Calculated properties

full-Heusler VFe₂Al; r2SCAN; volume 11.3 Å³/atom
CsLuInF₇ (Amm2, No. 38); PBEsol; volume 16.3 Å³/atom
Nb₂Ni₃Co (R3̄m, No. 166); PET-MAD-S 1.6 (machine-learned potential); volume 12.6 Å³/atom
WAl (P4/nmm); PBEsol; volume 15.2 Å³/atom
zinc-blende InN, -1.6% equibiaxial strain in (001); PBEsol; volume 15.2 Å³/atom; vs experiment: unstrained InN (P63mc): volume 15.39 Å³/atom (diffraction)
CoPtSi₂ (Pmn2₁, No. 31); r2SCAN; volume 13.3 Å³/atom
Mn₂N (P6₃/mmc, No. 194), external pressure of 2 GPa; HSE06; volume 8.4 Å³/atom
AgZnSO₄F (C2/c, No. 15); r2SCAN+D3(BJ)-ATM; volume 12.0 Å³/atom
InGaBAlP4 (Pm), -1.2% uniaxial strain along [001]; r2SCAN; volume 19.2 Å³/atom
Pt₆SnSb (Fm3̄m, No. 225); PET-OMat-S (machine-learned potential); volume 16.9 Å³/atom
ordered ZrS₁.₇₅Te₀.₂₅ (R3m, No. 160); HSE06; volume 24.8 Å³/atom
Al₂ScSn (P4/mmm, No. 123); r2SCAN; volume 19.2 Å³/atom
ordered Cd₀.₂Hg₀.₈S₀.₆Te₀.₄ (R3m, No. 160); LDA; volume 28.1 Å³/atom
RbIn₂TlSe₄ (P6̄m2, No. 187), +1% equibiaxial strain in (101̄0); PBEsol; volume 27.5 Å³/atom
W₃V (Fm3̄m, No. 225); MACE-MPA-0 (machine-learned potential); volume 15.5 Å³/atom
Sr₂PdO₃ (Immm, No. 71); r2SCAN; volume 15.1 Å³/atom; vs experiment: volume 15.10 Å³/atom (diffraction)
HgGaBr₄ (P1̄, No. 2); HSE06+D3(BJ); volume 30.4 Å³/atom
Ba₂YS₃ (P3̄m1, No. 164); PET-OMat-S (machine-learned potential); volume 28.4 Å³/atom
beta-ZnMoO₄, -4.5% equibiaxial strain in (100); r2SCAN; volume 10.4 Å³/atom; vs experiment: unstrained ZnMoO4 (P-1): volume 14.27 Å³/atom (diffraction)
BaZnGa (P4/nmm, No. 129); r2SCAN; volume 27.5 Å³/atom
TiNbMoCu (F-43m), -0.5% biaxial strain in the (001) plane; r2SCAN+SOC; volume 15.5 Å³/atom
Li₃SbS₄ (P4̄3m, No. 215), +0.5% equibiaxial strain in (001); PBEsol; volume 21.3 Å³/atom
ordered In₀.₄Al₀.₆As₀.₆P₀.₄ (R3m, No. 160), external pressure of 4.5 GPa; r2SCAN; volume 22.7 Å³/atom
Pd₃Cu (P4/mmm, No. 123); OFR2; volume 13.9 Å³/atom